Computed values

crystal  symmetry  case  method  remark  cell volume per atom [Å³/atom]  experiment
tetragonal Ti<sub>2</sub>NiLi<sub>5</sub>  No. 139  -  DFT-PBEsol  -  14.8  -
TaV6  I4/mmm  -  PET-MAD-S 1.6 (machine-learned potential)  -  14.2  -
tetragonal Ba<sub>2</sub>AgTl<sub>4</sub>Al<sub>3</sub>  No. 115  -  DFT-r2SCAN  -  27.6  -
hexagonal SnC  No. 186  -0.8% [11-20] uniaxial strain  SevenNet-0 (machine-learned potential)  -  16.4  -
Hf2CN4  P-3m1  +2% biaxial strain in the (0001) plane  DFT-HSE06  -  12.6  -
Li2MgI4  Cmmm  -  DFT-r2SCAN  -  30.8  -
NaPuCO5  P63/mmc, #194  +1.2% biaxial strain in the (11-20) plane  DFT-PBEsol  -  12.9  -
cubic CoRu<sub>2</sub>Sb  No. 225  biaxially strained by +1% in the (111) plane  r2SCAN+rVV10  -  14.5  -
tetragonal VCuZn<sub>2</sub>  No. 123  -  N12  not the ground state  13.2  -
Fe3Sn  P63/mmc  +1% biaxial strain in the (10-10) plane  DFT-PBEsol  -  13.3  unstrained Fe3Sn (P63/mmc): volume 13.98 Å³/atom (diffraction)
MgCdSSe  R3m  +0.75% uniaxial strain along [0001]  MACE-MPA-0 (machine-learned potential)  -  26.8  -
phenacite-type Ge<sub>3</sub>N<sub>4</sub>  -  biaxially strained by +3% in the (11-20) plane  DFT-PBEsol  -  12.8  -